We ran DFT-LDA on tetragonal Ca2MgNP (P4/mmm, #123) and found that its formation energy is -1.27 eV per atom.
We ran GGA-PBEsol on Rb2LiIrI6 (P-3m1) and found that its bulk elastic modulus is 9 GPa.
We ran GGA-PBEsol on monoclinic AuAg4Sn (C2/m, #12) and found that its mean atomic volume is 17.7 Å3/atom.
We ran r²SCAN on cubic ReO3 (Pm-3m, #221) and found that its length of lattice vector a is 3.746 Å, its density is 7.396 g/cm3, its average nearest-neighbour interatomic distance is 1.873 Å and its d_min(Re–any atom) is 1.873 Å. In the lab, it shows a = 3.734 Å (simple cubic) and a density of 7.4 g/cm³.
We ran r²SCAN on cubic Pb2AlNbO6 (Fm-3m, #225) (+2.4% shear strain between [001] and [110]) and found that its ΔE vs. the undeformed cell is 2.502 meV/atom and its shear stress component is 2.766 GPa.
We ran PBE0 on Ba2HfS4 (I4/mmm) and found that its calculated E_g is 2.24 eV.
We ran GGA-PBEsol on Zn8SeTe7 (P3m1) and found that its formation energy is -0.42 eV per atom.
When triclinic RbLi2InBrCl5 (P1, #1) is calculated with GGA-PBEsol, the mean atomic volume is 27.9 Å3/atom.
We ran r²SCAN on scheelite LuNbO4 (I4_1/a, #88) and found that its static dielectric constant κ is 20.4. In the lab, LuNbO4 (C2/c) shows a static permittivity of 17.4 (ceramic, microwave frequency (GHz)).
When CsMg4As3 (P4/mmm) is calculated with rSCAN, the reciprocal of the direction-averaged inverse hole effective mass is 1.014 m0.
When tetragonal YGaAl2N4 (P-42m, #111) is calculated with PET-MAD-S 1.6 (machine-learned potential), the mean atomic volume is 12.4 Å3/atom.
When orthorhombic Y2NiAg (Amm2, #38) is calculated with SOGGA, the formation energy is -0.29 eV per atom.
We ran r²SCAN on orthorhombic Ba4Li3AgP4 (Imm2, #44) (remark: doubtful) and found that its electron effective mass m* is 0.43 m0.
We ran rev-vdW-DF2 on tetragonal BaPdGaSi2 (I4mm, #107) and found that its formation energy is -0.49 eV per atom.
When hexagonal TaCuSn (P6_3/mmc, #194) is calculated with HISS (remark: without LO-TO splitting), the maximum zone-center phonon frequency (no LO-TO splitting) is 208 cm⁻¹.
We ran GGA-PBEsol on Pb7Se2Te5 (C2/m) (remark: without LO-TO splitting) and found that its maximum zone-center phonon frequency (no LO-TO splitting) is 123 cm⁻¹.
When Ba3V2O8 (R-3m) (at 8 GPa) is calculated with GGA-PBEsol, the mean atomic volume is 14.2 Å3/atom. Experimentally, Ba3V2O8 (R-3m) at ambient pressure has a volume of 15.88 Å³/atom (diffraction).
When monoclinic PbCdSn2Te4 (P2/m, #10) is calculated with SCAN, the calculated E_g is 0.00 eV.
We ran GGA-PBEsol on trigonal Ga2AsSb (P3m1, #156) and found that its bulk elastic modulus is 58 GPa.
When TiMnPt2 (I4/mmm) is calculated with GGA-PBEsol, the calculated E_g is 0.00 eV.
When hexagonal Co2Si (P-62m, #189) is calculated with BEEF-vdW, the DOS within ~0.2 eV of E_F is 0.770 states/eV per atom, the spin polarization ratio near the Fermi energy is -50.75 % and the highest spin magnetic moment among all atomic sites is 1.155 Bohr magnetons.
We ran GGA-PBEsol on In2Ga2AsSb3 (P-4m2) and found that its modulus of rigidity (Hill average) is 26.14 GPa, its E_VRH is 66.75 GPa, its elastic tensor component C11 is 88.68 GPa, its elastic tensor component C12 is 22.55 GPa, its elastic tensor component C13 is 37.70 GPa and its elastic tensor component C33 is 74.85 GPa.
We ran PET-OMAD-S (machine-learned potential) on triclinic Ag2TlGaSSe3 (P1, #1) and found that its bulk elastic modulus is 53 GPa.
We ran rVV10 on monoclinic AuBr (C2/m, #12) (on the lattice of AuI) and found that its average nearest-neighbour interatomic distance is 2.527 Å and its Br-site bond length averaged over the 2 nearest neighbours is 2.528 Å.